Computed values

crystal  space group  case  method  remark  result  measured
Sn3GeSi2N8  Pm, monoclinic  -  SevenNet-0 (machine-learned potential)  -  formation energy -0.20 eV atom⁻¹  -
ZrPtS2Se2  -  atomically thin sheet, in-plane strain: +0.75%, biaxial  LDA  -  strain energy Es 1.135 meV/atom; mean in-plane stress (σxx + σyy)/2 (negative in compression) 0.656 N/m  -
La3YC  Pm-3m, cubic  -  PET-MAD-S 1.6 (machine-learned potential)  -  bulk modulus 36 GPa  -
Ru3Co  Imm2, orthorhombic  -  MACE-MPA-0 (machine-learned potential)  -  mean atomic volume 13.1 Å³ per atom  -
WMoSe2Te2  P-6m2, hexagonal  -  PBE+D3(BJ)  -  stiffness matrix element C13 15.12 GPa; stiffness matrix element C33 70.91 GPa; stiffness matrix element C44 27.44 GPa; Hill-averaged Poisson ratio 0.183  -
EuCo2Al9  P6/mmm, hexagonal  -  PBE  -  magnetization M 0.58 μ_B/atom  -
Sn4SSe7  P3m1  -  PBE+D3(BJ)  -  mean atomic volume 24.0 Å³ per atom  -
ZrHfSe4  P-4m2  -  PW91  -  calculated Eg^dir 0.373 eV  -
ordered HgSe0.5Te0.5  P3m1, trigonal  -  MACE-MPA-0 (machine-learned potential)  without LO-TO splitting  highest Γ-point phonon frequency 137 cm^-1  -
cubic spinel AgIn5S8  F-43m, cubic  -  PET-MAD-S 1.6 (machine-learned potential)  -  formation energy -0.75 eV atom⁻¹  -
Cu  Fm-3m  +0.8% biaxial strain in the (001) plane  PBEsol  -  mean atomic volume 11.4 Å³ per atom  unstrained Cu (Fm-3m): volume = 11.81 Å³/atom (diffraction)
AlPS4  I222, orthorhombic  biaxial ε∥ = +0.8%, (001) plane  HSE06  -  calculated band gap Eg 3.49 eV  -